Formula & Symmetry & System & experimental value & Functional & Remark & Result \\
\hline
Ga2HgSn & Cm & - & - & r²SCAN & - & formation energy 0.14 eV per atom \\
WSnS4 & Pmma & - & - & PBE+D3(BJ) & - & lattice constant a 11.15 Å; lattice constant b 3.351 Å; lattice constant c 6.428 Å; density 5.958 g/cm³; mean distance to the nearest neighbour 2.442 Å; shortest distance from S to its first shell of neighbours 2.362 Å \\
RuZrBa₂O₆ & P4/mmm, #123 & - & - & SevenNet-0 (machine-learned potential) & not the ground state & lowest optical phonon at the zone centre (negative if imaginary) 74.59 cm⁻¹ \\
VTaS₅ & Pm, #6 & pressurized to 0.5 GPa & - & PBE & - & volume 21.7 Å³ per atom \\
Al₂YLaO₆ & R32, #155 & (0001) in-plane biaxial strain of -1.2% & - & PBEsol & - & lattice constant a 5.246 Å; lattice constant c 12.93 Å; density 6.106 g/cm³; mean distance to the nearest neighbour 1.969 Å; shortest distance from Al to its first shell of neighbours 1.874 Å; longest distance from Al to its first shell of neighbours 1.894 Å \\
Fe15Co & Pm-3m & - & - & PBEsol & - & magnetic moment 2.15 μB per atom \\
Ag6Cr2GeF18 & P321 & - & - & PBE+U & - & volume 15.4 Å³ per atom \\
V₆CoCr₂O₁₈ & P1̄, #2 & - & - & PBE+U & - & lattice constant a 4.871 Å; lattice constant b 7.264 Å; lattice constant c 9.002 Å \\
MgCaNH & I4₁md, #109 & - & - & GLLB-SC & - & electron effective mass 0.74 electron masses \\
manganese selenophosphate & C2/m, #12 & constrained to the MnPS₃ lattice & - & PBE & - & magnetic moment 0.87 μB per atom \\
CoHfB & P6̄2m, #189 & - & - & MACE-MPA-0 (machine-learned potential) & - & shear modulus (Hill average) 121.8 GPa; Young's modulus (Hill average) 306.3 GPa; elastic constant C11 373.5 GPa; elastic constant C12 126.6 GPa; elastic constant C13 141.2 GPa; elastic constant C33 330.8 GPa \\
Ge₃Si & P3̄m1, #164 & (112̄0) in-plane biaxial strain of +1% & - & Tersoff (force field) & without LO-TO splitting & highest zone-center phonon 423 cm⁻¹ \\
Mo₃Ta₃C₄ & P3m1, #156 & - & - & MACE-MPA-0 (machine-learned potential) & - & formation energy -0.31 eV per atom \\
VAlGe₂ & R3m, #160 & - & - & PET-MAD-S 1.6 (machine-learned potential) & - & bulk modulus 65 GPa \\
stannic oxide & P4₂/nmc, #137 & constrained to the ZrO₂ lattice & unstrained SnO2 (rutile, P42/mnm): band gap 3.8 eV (powder, UV-vis-NIR diffuse reflectance) & HSE06 & - & calculated smallest direct gap 2.385 eV \\
Hf₅CN₄ & R3̄m, #166 & (0001) in-plane biaxial strain of +1.5% & - & PBEsol & - & density of states within about 0.2 eV of the Fermi level 0.294 states/eV per atom \\
TaBiTe₄ & P6̄m2, #187 & - & - & rev-vdW-DF2 & - & volume 31.4 Å³ per atom \\
Ag₂Sr & Imma, #74 & (001) in-plane biaxial strain of +2% & - & PBE & - & calculated band gap 0.00 eV \\
Mo₄S₃Se₃Te₂ & Pm, #6 & (001) in-plane biaxial strain of -1% & - & PBE+D3(BJ) & - & calculated smallest direct gap 0.979 eV \\
Ge₂Si & I4̄m2, #119 & (110) in-plane biaxial strain of +2% & - & Tersoff (force field) & - & lowest optical phonon at the zone centre (negative if imaginary) 134.5 cm⁻¹ \\
LiNa₅S₆ & Amm2, #38 & ε_biax = -2.25% in the (001) plane, all other strains zero & - & PBE & - & hole mass (harmonic mean over directions) 0.945 m_e; energy relative to the unstrained cell 4.637 meV/atom; mean in-plane stress, positive in tension -1.597 GPa \\
orthorhombic dibarium silicate & - & (010) in-plane biaxial strain of +1.5% & - & PET-OMAD-S (machine-learned potential) & - & energy relative to the unstrained cell 3.009 meV/atom; mean in-plane stress, positive in tension 1.976 GPa \\
LaBaLiTeO₆ & F4̄3m, #216 & - & - & PBE & - & volume 13.1 Å³ per atom \\
bismuth oxytelluride & I4/mmm, #139 & - & - & PBE & - & volume 20.8 Å³ per atom \\
alpha-cadmium(II) sulfate & Pmn2₁, #31 & [001] axis strained uniaxially by -1.5% & CdSO4 (Pmn21): a = 6.558, b = 4.698, c = 4.719 Å (diffraction, on the paper's own axes); unstrained CdSO4 (Pmn21): density 4.7 g/cm³ (288 K) & PBE & - & lattice constant a 6.628 Å; lattice constant b 4.859 Å; lattice constant c 4.813 Å; density 4.466 g/cm³; mean distance to the nearest neighbour 1.622 Å; shortest distance from O to its first shell of neighbours 1.481 Å \\
GaInPSb & Pm, #6 & - & - & PBEsol & - & density 5.224 g/cm³; mean distance to the nearest neighbour 2.506 Å; lattice constant a 6.003 Å; lattice constant b 4.218 Å; lattice constant c 8.467 Å; β of the conventional cell 90.07 ° \\
InAl2Sb3 & P3m1 & +1% uniaxial strain along [1-100] & - & GW (G₀W₀@PBE) & - & calculated band gap 0.89 eV \\
PbSnSi₆ & P4̄2m, #111 & - & - & MACE-MPA-0 (machine-learned potential) & without LO-TO splitting & highest zone-center phonon 389 cm⁻¹ \\
Y₂InScO₆ & R3, #146 & (101̄0) in-plane biaxial strain of -3% & - & r2SCAN0 & - & calculated band gap 6.63 eV \\
Nb₅TaC₆ & P6̄, #174 & constrained to the TaNb₅N₆ lattice & - & r²SCAN & - & density of states within about 0.4 eV of the Fermi level 0.539 states/eV per atom \\
Al₃NSb₂ & P3m1, #156 & (0001) in-plane biaxial strain of -1.2% & - & PBEsol+D3(BJ) & doubtful: it includes the strain energy of another functional's geometry & energy relative to the unstrained cell -7.344 meV/atom \\
TiSSe & C2/m, #12 & - & - & PBE & - & density of states at the Fermi level 0.206 states/eV per atom \\